PET-MAD-S 1.6 (machine-learned potential) predicts that Sn2Sb3As3 [Fmm2] has a maximum zone-centre vibrational frequency of the computational cell of 175.4 1/cm.

PBEsol predicts that Ga4Al2P3As3 [#115] (under uniaxial strain of +1.5% in the [100] direction) has a softest optical mode frequency at q = 0 (negative if unstable) of 57.17 1/cm.

WC gives scheelite-type SrMoO4 [I41/a] (remark: doubtful: it includes the strain energy of another functional's geometry) a formation enthalpy of -2.61 eV atom⁻¹. When it is measured, the formation enthalpy is -370 kcal/mol (298 K).

r²SCAN predicts that MgCdZn2O4 [I-42m] has an average electron effective mass of 0.22 m0.

MS2 gives TiNbGaC [P-6m2] a formation enthalpy of -0.74 eV atom⁻¹.

PBEsol gives BaZnGa [#194] a softest optical mode frequency at q = 0 (negative if unstable) of 53.83 1/cm, an e-ph resistivity at 300 K (I ∥ ab) of 35.24 uOhm cm, a phonon-limited resistivity along the c axis at 300 K of 105.9 uOhm cm, a λ_ep of 0.681 and a mean free path l_e of conduction electrons at 300 K of 3.351 nm.

HSE06 predicts that CaYAgZn [#216] has a calculated electronic band gap of 0.00 eV.

r²SCAN gives Sr2MnSO6 [#225] (remark: not the ground state) a formation enthalpy of -2.16 eV atom⁻¹.

HSE06 gives SrCu2O3 [#59] (under uniaxial strain of -1% in the [001] direction) an average volume per atom of 13.2 Å^3/atom.

OFR2 predicts that Nb2Pd [#69] (+1% equibiaxial strain in (100)) has an average volume per atom of 16.6 Å^3/atom.

optB88-vdW predicts that NiTa2O6 [P42/mnm] has a maximum site-projected spin moment of 1.556 Bohr magnetons. In experiments on it, the ordered moment is 1.6 μB (for Ni, 1.5 K, neutron powder diffraction).

PBEsol predicts that Ba4MgAl [#123] (keeping the Ba4MgIn lattice) (remark: without LO-TO splitting) has a highest optical phonon frequency at Γ of 161 1/cm.